When Mo substituting for Si in Co3Si (space group P63/mmc) (1 in 6) is calculated with r2SCAN meta-GGA (remark: doubtful: a missing or small moment may come from starting with too little spin, or none), the a is 4.923 Å, the lattice parameter c is 3.936 Å and the mean dopant–neighbour distance over the 12 closest atoms is 2.476 Å.
When a neutral missing Mg atom in tetragonal BaMg2Au2 (space group I4/mmm) (25-atom cell, from the pure elements) is calculated with r2SCAN meta-GGA, the energy of formation is 1.10 eV.
We ran r2SCAN+rVV10 on rhombohedral HgZn4STe4 (space group R3m) and found that its formation energy is -0.48 eV atom⁻¹.
Measurements on bulk CrSiTe3 (layered rhombohedral R-3) find a band gap of 0.4 eV (single crystal, 300 K, UV-visible absorption). When a sheet of CrSiTe3 (space group R-3) (2 layers) is calculated with HSE06 hybrid DFT, the calculated bandgap is 0.93 eV.
We ran r2SCAN meta-GGA on a neutral Pt-on-Sn antisite defect in half-Heusler MgPtSn (24-atom cell) and found that its average DOS within approximately ±0.4 eV of the Fermi level is 0.432 states/eV per atom.
We ran r2SCAN+D3(BJ) on a two-dimensional (2D) nanosheet of monoclinic HfTiS4 (space group C2/m) (2 layers) and found that its E_vac − E_CBM is 5.73 eV.
When N substituting for O in CaTiO3 (space group R-3) (1 in 24) is calculated with DFT (PBEsol), the calculated ε(lowest unoccupied) − ε(highest occupied) is 0.404 eV.
When Mg substituting for Ga (site 2 of 3) in Ga2AlSb3 (space group Pmm2) (12.5% Mg) is calculated with mTASK, the calculated maximum bandgap in the neighbourhood of the Fermi energy is 0.941 eV and the calculated ε(lowest unoccupied) − ε(highest occupied) is 0.000 eV.
When Te replacing B in trigonal VB2 (vanadium diboride) (space group P-3m1) (1 in 36) is calculated with optB88-vdW (remark: doubtful: it includes the strain energy of another functional's geometry), the substitution energy E_sub is 12.06 eV.
We ran DFT (PBEsol) on Sb replacing Ge (site 4 of 4) in tetragonal Sn5Ge7 (space group P-4m2) (1 in 14) and found that its average DOS within approximately ±0.4 eV of the Fermi level is 0.222 states/eV per atom.
We ran PET-OMat-S+D3(BJ) (machine-learned potential) on Al replacing Ga (site 1 of 2) in rhombohedral InGaSe2 (space group R3m) (1 in 8) and found that its substitution energy E_sub is -0.23 eV.
We ran r2SCAN+D3(BJ)-ATM on the (110) surface of monoclinic Sc3Zn4Al2 (space group C2/m) (7.7 Å film) and found that its γ_surf is 1.81 J m-2.